Simulation summary

BaCd2Cl6 [P-31m]; diffusion Monte Carlo on cohesion (with LDA's fixed nodes, against r²SCAN); cohesive energy correction ΔE_coh from diffusion quantum Monte Carlo: -0.07 eV/atom
tetragonal CuZn2GaTe4 [I-4, tetragonal]; HSE06+D3; computed smallest direct gap: 1.66 eV; computed Eg^SOC: 1.37 eV; crystal density: 5.98 g/cm³; decomposition energy (negative if stable): 6 meV per atom
orthorhombic GdPdZn2 [Cmcm, orthorhombic]; r²SCAN; crystal density: 8.90 g/cm³; decomposition energy (negative if stable): 11 meV per atom; cohesion energy: 3.36 eV/atom; density of states at the Fermi energy: 0.51 per eV per atom
monoclinic ZrSe2Cl2 [C2/m, monoclinic]; r²SCAN+rVV10; average volume per atom: 25 Å³ per atom
orthorhombic Pd6Au5Ge [Immm, orthorhombic], (010) surface; r²SCAN; surface formation energy: 1.4 J/m^2
tetragonal Sc2IrO6 [P4_2/mnm, tetragonal], j: 1.1, double counting: following, bands: r2scan, kelvin: 600; r²SCAN+DMFT at 600 K with J = 1.1 eV and no U on the anions, paramagnetic; maximum persistent local magnetic moment along one axis in the paramagnetic state (DMFT): 1.77 Bohr magnetons; largest equal-time local moment along one axis in DMFT: 2.238 Bohr magnetons
hexagonal Ta2Fe3Ge [P6_3/mmc, hexagonal]; r²SCAN; magnetization M: 0.0 μ_B/atom
monoclinic CoAs2 [P2_1/c, monoclinic]; HSE06; computed smallest direct gap: 0.40 eV; computed Eg^SOC: 0.27 eV; vs lab value: band gap = 0.35 eV (thermal gap, approximate)
orthorhombic Ti3IrO [Cmcm, orthorhombic], (110) surface; r²SCAN; surface formation energy: 2.2 J/m^2
monoclinic CaFe2Si4O12 [C2, monoclinic], transition: Néel; HSE06 fit to orders; θCW (HSE06, fit to magnetic configurations): -34 K
KSi2O4(OH) [C2/m]; r²SCAN; static dielectric constant ε0: 6
Mg5P8 [C2/m], (010) surface; r²SCAN; ionization energy: 4.3 eV
monoclinic LuNiC2 [Cm, monoclinic], (021) surface, ISPIN = 1; r²SCAN; surface formation energy: 1.6 J/m^2
beta-Ni(OH)2; r²SCAN+U+rVV10; highest magnetic moment on any atom: 1.72 Bohr magnetons; μ_0M_s: 0.00 T; energy of the lowest non-ferromagnetic order relative to the ferromagnetic state: -1 meV per magnetic atom; vs lab value: ordered moment = 2 μB (beta, brucite type, powder, for Ni, neutron diffraction)
tetragonal Zr2Ni2Sn [P4/mbm, tetragonal]; r²SCAN; E_form: -0.6 eV/atom
tetragonal SrPd2Ge2 [I4/mmm, tetragonal]; r²SCAN; E_form: -0.7 eV/atom
hexagonal Lu2Co2Cl [P6_3/mmc, hexagonal]; PBEsol; crystal density: 8.81 g/cm³; decomposition energy (negative if stable): 40 meV per atom; density of states at the Fermi energy: 0.86 per eV per atom
orthorhombic Rb2Th2Te5 [Cmce, orthorhombic]; r²SCAN+rVV10; magnetization M: 0.0 μ_B/atom
trigonal AlIr2O6 [P321, trigonal]; r²SCAN; average volume per atom: 10 Å³ per atom
τ-Hf2Co21B6; r²SCAN; magnetization M: 0.9 μ_B/atom
trigonal ZnMnS2 [P3m1, trigonal]; r²SCAN; bulk modulus B: 68 GPa
tetragonal ZnBeGe2N4 [I-4, tetragonal]; r²SCAN; magnetization M: 0.0 μ_B/atom
monoclinic LiNi3AlO5 [Cm, monoclinic]; r²SCAN+U; computed smallest direct gap: 3.68 eV
orthorhombic ScV2O6 [Pnc2, orthorhombic]; r²SCAN+U; average volume per atom: 10 Å³ per atom
epsilon-Fe5Al8; r²SCAN; E_form: -0.2 eV/atom
tetragonal ordered Ge0.5Si0.5S2 [I-4, tetragonal]; r²SCAN; bulk modulus B: 27 GPa
MgBe2P2 [P-3m1]; diffusion Monte Carlo on cohesion (with LDA's fixed nodes, against r²SCAN); cohesive energy correction ΔE_coh from diffusion quantum Monte Carlo: -0.25 eV/atom
hexagonal LiNbO2 [P6_3/mmc, hexagonal]; r²SCAN+rVV10; magnetization M: 0.0 μ_B/atom
monoclinic Ca2Ir2Si [C2/c, monoclinic], compare: elements; PBEsol; volume calculated with the PBEsol functional: 19.83 Å³ per atom; PBEsol formation energy: -0.708 eV/atom; vs lab value: volume = 20.21 Å³/atom (diffraction)
monoclinic SrMnO2 [P2/c, monoclinic]; r²SCAN; G: 43 GPa; Young's modulus E: 111 GPa
pyrochlore Nd2Pt2O7; r²SCAN; crystal density: 9.26 g/cm³; decomposition energy (negative if stable): -75 meV per atom
trigonal LiAgI2 [P3m1, trigonal]; r²SCAN; crystal density: 4.46 g/cm³; decomposition energy (negative if stable): 3 meV per atom; cohesion energy: 2.59 eV/atom